titanium zinc carbide Ti3ZnC (space group Pm-3m); DFT (r2SCAN); shear modulus 117 GPa; Young's modulus 282 GPa; Poisson ratio 0.21; density 5.14 g/cm³; hydrostatic bulk modulus 160 GPa; universal anisotropy index 0.23
cesium strontium chloride CsSr2Cl5 (space group Immm); r2SCAN+rVV10; shear modulus 12.8 GPa; Young's modulus 33.1 GPa; Poisson ratio 0.29; density 3.29 g/cm³; hydrostatic bulk modulus 25.8 GPa; universal anisotropy index 0.42
LaRhCuAl5 (space group Imm2); DFT (r2SCAN); shear modulus 58.4 GPa; Young's modulus 146 GPa; Poisson ratio 0.25; density 5.10 g/cm³; hydrostatic bulk modulus 98.8 GPa; universal anisotropy index 0.17
ScNi2Zn4 intermetallic (space group I4/mmm); DFT (r2SCAN); shear modulus 55.3 GPa; Young's modulus 145 GPa; Poisson ratio 0.31; density 7.37 g/cm³; hydrostatic bulk modulus 129 GPa; universal anisotropy index 0.91
NbPd9Ag2 intermetallic (space group P4/mmm); DFT (r2SCAN); shear modulus 57.4 GPa; Young's modulus 155 GPa; Poisson ratio 0.35; density 11.4 g/cm³; hydrostatic bulk modulus 171 GPa; universal anisotropy index 1.1
BYF (BaY2F8) (space group P4/mmm); DFT (r2SCAN); shear modulus 36.9 GPa; Young's modulus 94.0 GPa; Poisson ratio 0.27; density 4.23 g/cm³; hydrostatic bulk modulus 68.3 GPa; universal anisotropy index 0.38 [experiment: BaY2F8 (monoclinic, C2/m): density = 4.97 g/cm³ (single crystal)]
strontium silver fluoride SrAg2F6 (space group Cmcm); DFT (r2SCAN); shear modulus 12.9 GPa; Young's modulus 35.0 GPa; Poisson ratio 0.35; density 4.82 g/cm³; hydrostatic bulk modulus 36.5 GPa; universal anisotropy index 2.2
Sc5Mg4 intermetallic (space group I4/mmm); DFT (r2SCAN); shear modulus 28.1 GPa; Young's modulus 70.4 GPa; Poisson ratio 0.25; density 2.48 g/cm³; hydrostatic bulk modulus 47.8 GPa; universal anisotropy index 2.8
spinel cadmium indium sulfide; DFT (r2SCAN); shear modulus 24.5 GPa; Young's modulus 66.1 GPa; Poisson ratio 0.35; density 4.80 g/cm³; hydrostatic bulk modulus 73.5 GPa; universal anisotropy index 1.8 [experiment: density = 4.93 g/cm³ (spinel), bulk modulus = 78 GPa (powder, high-pressure X-ray diffraction)]
lanthanum rhodium copper germanide LaRhCuGe2 (space group I-4m2); DFT (r2SCAN); shear modulus 41.5 GPa; Young's modulus 111 GPa; Poisson ratio 0.34; density 8.07 g/cm³; hydrostatic bulk modulus 113 GPa; universal anisotropy index 0.29
Ti2Pt3Al (space group Cmmm); DFT (r2SCAN); shear modulus 60.6 GPa; Young's modulus 165 GPa; Poisson ratio 0.36; density 13 g/cm³; hydrostatic bulk modulus 192 GPa; universal anisotropy index 1.5
copper rhodium oxide CuRhO2 (space group P6_3/mmc); DFT (r2SCAN); shear modulus 48.6 GPa; Young's modulus 134 GPa; Poisson ratio 0.38; density 7.04 g/cm³; hydrostatic bulk modulus 173 GPa; universal anisotropy index 1.7